First-principles data

When a sheet of ZnWO4 (C2/c) (1 layer) is calculated with LDA, the computed energy band gap is 3.61 eV.
When a (100)-oriented surface of TiSiO<sub>4</sub> (Cmmm, #65) (12.5 Å film) is calculated with HSEsol, the computed energy band gap is 2.74 eV.
We ran LDA on a (001)-oriented surface of PdTeSe (C2/m, #12) (17.3 Å film) and found that its computed energy band gap is 0.00 eV.
We ran HSE06 on a (110)-oriented surface of galena (PbS) (10.6 Å film) and found that its computed energy band gap is 0.48 eV. Experimentally, bulk PbS (Fm-3m) has a band gap of 0.41 eV (bulk).
When WMo2S3Se3 (Cm) is calculated with rev-vdW-DF2, the computed energy band gap is 0.74 eV.
We ran PBE on Bi<sub>2</sub>OSe<sub>2</sub> (P4/nmm, #129) and found that its computed energy band gap is 0.78 eV.
We ran rev-vdW-DF2 on a sheet of SnO (Pbcm, #57) (2 layers) and found that its computed energy band gap is 1.98 eV. Experiment gives SnO (P4/nmm) an optical gap of 4.2 eV (nanostructure, 1 layer, electron energy-loss onset).
When a (110)-oriented surface of antifluorite K<sub>2</sub>O (4.5 Å film) is calculated with HSE06, the computed energy band gap is 1.71 eV.